| crystal | symmetry | system | observed | theory | mean atomic volume [A^3/atom] |
|---|---|---|---|---|---|
| HfPtSe2Te2 | P2/m | at 6 GPa | - | MACE-MPA-0 (machine-learned potential) | 23 |
| MoSeTe | No. 160 | +1.2% biaxial strain parallel to (0001) | - | DFT (LDA) | 22 |
| RuNiSi4 | No. 166 | - | - | DFT-PBEsol | 14 |
| Rb2AuGaCl6 | No. 225 | - | - | PW91 | 27 |
| TiRuO4 | P-421m | +0.5% biaxial strain in the (100) plane | - | DFT (LDA) | 10 |
| wurtzite CdO | P63mc | - | CdO (Fm-3m): volume 12.94 Å³/atom (diffraction) | PBE+D3(BJ) | 16 |
| GaInO3 | P63/mmc | - | volume 11.42 Å³/atom (diffraction) | DFT-PBE | 12 |
| defect chalcopyrite ZnGa2S4 | - | -1% uniaxial strain parallel to [100] | - | DFT (r2SCAN) | 21 |